Calculated properties

## GeSb2Se2Te2, ultrathin sheet
HSE06@PBE results
remark: doubtful: the step to a band edge, which was taken from another method's bands, may not hold here
calculated band gap: 0.30 eV

## Ge2P3Si, ultrathin sheet, in-plane strain: +1.5%, biaxial
HSE06@PBE results
calculated band gap: 2.26 eV

## CaO2Zn in Cmmm
revPBE results
calculated band gap: 1.89 eV

## Na2NI in P-6m2
rev-vdW-DF2 results
calculated band gap: 0.00 eV

## CoCuLi4O4 in P2/m, +1% isotropic strain within the (001) plane
RPBE results
calculated band gap: 0.00 eV

## Ca2Ge2Se3Te3 in Cm
PBE results
calculated band gap: 0.00 eV

## Se in P3_121, +1.2% shear deformation between [0001] and [11-20]
HSE06@PBE results
calculated band gap: 0.97 eV
experiment: unstrained Se (P3121): band gap = 1.8 eV (0 K)

## 2H-YCuO2 in P63/mmc, at 3 GPa
BLYP results
calculated band gap: 2.90 eV
experiment: YCuO2 (phase not stated) at ambient pressure: optical gap = 3.5 eV

## Bi2ScAlO6 in P4/mmm
HSEsol results
calculated band gap: 1.71 eV

## La2AuZn in P4/mmm, +2.4% biaxial strain in the (001) plane, other dimensions held
PBEsol results
calculated band gap: 0.00 eV

## Pb2SSe in P4/nmm, -1.5% biaxial strain in the (001) plane
HSE06 results
calculated band gap: 0.71 eV
experiment: unstrained PbS0.5Se0.5 (alloy, Fm-3m): band gap = 0.33 eV (300 K)

## Br5Cl5Cs2Sn4 in Cm, under uniaxial strain of +1.2% in the [100] direction
HSE06@PBE results
calculated band gap: 3.84 eV